- Rh₂HfY₂ (space group P4/mbm, #127): MACE-MPA-0 (machine-learned potential) Hill shear modulus 32.02 GPa, Hill Young's modulus EH 86.88 GPa, single-crystal elastic constant C11 137.9 GPa, single-crystal elastic constant C12 89.90 GPa, single-crystal elastic constant C13 84.18 GPa, single-crystal elastic constant C33 121.6 GPa
- Cu₅Ge (space group Cmmm, #65), (100) face, 3.6-Å-thick slab: GGA-PBEsol (remark: doubtful) electronic DOS in a window of about ±0.2 eV centered on the Fermi energy 0.416 states/eV per atom
- BaS2 (space group C2/c): GGA-PBEsol separation of the closest pair of atoms 2.124 Å
- Rb2CaNiF6 (space group Fm-3m), Cu substituting for Ni, 1 in 4: r²SCAN unit cell dimension a 8.497 Å, mean dopant-site bond length (CN = 6) 2.026 Å, ΔV_atom/V_atom 0.184 %
- ordered InP₀.₂₅As₀.₇₅ (space group Pm, #6), sulfur-for-phosphorus substitution (S_{P}), 1 in every 4 substituted: rev-vdW-DF2 (remark: doubtful: it includes the strain energy of another functional's geometry) substitutional energy -0.47 eV
- ZnYMg (space group P31m, #157), aluminum-for-magnesium substitution (Al_{Mg}), 1 in every 9 substituted: vdW-DF3-opt2 (remark: doubtful: it includes the strain energy of another functional's geometry) substitutional energy -0.57 eV
- ordered Mg₀.₅Zn₁.₅Y (space group P-3m1, #164), titanium-for-yttrium substitution (Ti_{Y}) (site 3 of 3), 1 in every 12 substituted: r²SCAN electronic DOS in a window of about ±0.4 eV centered on the Fermi energy 0.486 states/eV per atom
- Ni₂SiO₄ spinel, rhenium-for-silicon substitution (Re_{Si}), 1 in every 8 substituted: r²SCAN (remark: doubtful) total magnetic moment per cell 29 μB, largest atomic spin magnetic moment 1.683 μB
- CoPTe (space group P2₁/c, #14), (010) face, 11.5-Å-thick slab: HSE E_vac − E_CBM 4.62 eV
- TiRh3 (space group Pm-3m), Cr substituting for Ti, 1 in 8: BEEF-vdW substitutional energy 2.00 eV
- NiCu₃Cs₄As₄ (space group P1, #1): HSE electronic DOS in a window of about ±0.4 eV centered on the Fermi energy 0.275 states/eV per atom, spin polarization P close to the Fermi level -2.12 %, largest atomic spin magnetic moment 0.932 μB
- Sn₃Rh₄Y₂Mg₂Si (space group Cm, #8): PET-OMat-S (machine-learned potential) Hill shear modulus 44.75 GPa, Hill Young's modulus EH 116.0 GPa, Γ-point frequency of the computational cell's topmost phonon branch 336.6 cm-1, ΔE_mix vs. P-3m1 MgYRh₂Sn₂ and P-3m1 MgYRh₂Si₂ 0.909 meV per atom, Hill-averaged Poisson ratio 0.297, polycrystalline longitudinal sound velocity 4.620 km s⁻¹
- PtCoFe₉Mn (space group P4mm, #99), aluminum-for-iron substitution (Al_{Fe}) (site 2 of 6), 1 in every 18 substituted: GGA-PBEsol (remark: doubtful) total magnetic moment per cell 45.9 μB
- Ruddlesden-Popper TiSr₂O₄ (space group I4/mmm, #139): r²SCAN theoretical band gap 2.43 eV [experiment: band gap 3.33 eV (Ruddlesden-Popper n=1 layered perovskite, tetragonal, powder, UV-Vis diffuse reflectance)]
- Pd₄Mo (space group R-3m, #166), (10-11) face, 7.1-Å-thick slab: EAM (force field) γ_surf 1.75 J/m²
- Nb₄VO₁₂ (space group P1, #1), titanium-for-niobium substitution (Ti_{Nb}) (site 2 of 4), 1 in every 8 substituted: HSE substitutional energy 0.13 eV